Computed values

Task: estimate the PBE+D3(BJ) result for SrSnS3 in P63/mmc.
Answer: mean atomic volume 24.9 A^3/atom

Task: estimate the PBE+D3(BJ) result for matlockite-type BiOCl.
Answer: mean atomic volume 18.6 A^3/atom
In experiments on it, the volume is 18.52 Å³/atom (diffraction).

Q: What does GGA-PBE give for PbZrO3 in P4mm (remark: doubtful)?
A: The mean atomic volume is 14.9 A^3/atom.
Experimentally, PbZrO3 (Pbam) has a volume of 14.25 Å³/atom (300 K, diffraction).

Task: estimate the GGA-PBEsol result for wurtzite MgS in P63mc (+0.8% biaxial strain in the (0001) plane).
Answer: mean atomic volume 22.7 A^3/atom
Experimentally, unstrained MgS (Fm-3m) has a volume of 17.61 Å³/atom (diffraction).

Q: What does GGA-PBE give for AgInSSe in I212121, no. 24?
A: The mean atomic volume is 27.0 A^3/atom.

Task: estimate the GFN1-xTB (tight binding) result for HfTi7N4 in Imm2.
Answer: mean atomic volume 12.5 A^3/atom

Task: estimate the DFT-LDA result for Cs2CaF4 in I4/mmm, no. 139.
Answer: mean atomic volume 19.5 A^3/atom

Q: What does RPBE give for Ge3Si in P-3m1, no. 164 (-0.8% axial strain in the [0001] direction)?
A: The mean atomic volume is 23.5 A^3/atom.